CIN (No. 160) by PET-MAD-S 1.6+D3(BJ) (machine-learned potential) => mean atomic volume 25 Å3/atom
Th3Se3H3IBr2 (Cm) by SevenNet-0+D3(BJ) (machine-learned potential) => mean atomic volume 24 Å3/atom
Se2Ta (No. 166) by DFT-LDA => mean atomic volume 21 Å3/atom [experiment: Se2Ta (P63/mmc): volume = 21.75 Å³/atom (diffraction)]
As2BIn4PSb2 (No. 8) by r2SCAN+D3(BJ)-ATM => mean atomic volume 26 Å3/atom
Li2O4Rb2Sn (No. 12) by DFT (r2SCAN) => mean atomic volume 14 Å3/atom
GaN, uniaxially strained by -1.2% along [1-100] by DFT (PBEsol) => mean atomic volume 11 Å3/atom [experiment: unstrained GaN (P63mc): volume = 11.52 Å³/atom (diffraction)]
Cd2Hg3Se5 (No. 160) by SG4 => mean atomic volume 29 Å3/atom
CsRb2TaTe4 (No. 121) by DFT (r2SCAN) => mean atomic volume 46 Å3/atom
B2FeRuSr (No. 119) by HISS => mean atomic volume 16 Å3/atom
Sc5AlN6 (Pmmm) by SevenNet-0 (machine-learned potential) => mean atomic volume 11 Å3/atom
Bi3La3Se2TeY3 (No. 8) by PET-MAD-S 1.6 (machine-learned potential) => mean atomic volume 31 Å3/atom
PtRuY2Zn (No. 44) by PET-OMat-S (machine-learned potential) => mean atomic volume 20 Å3/atom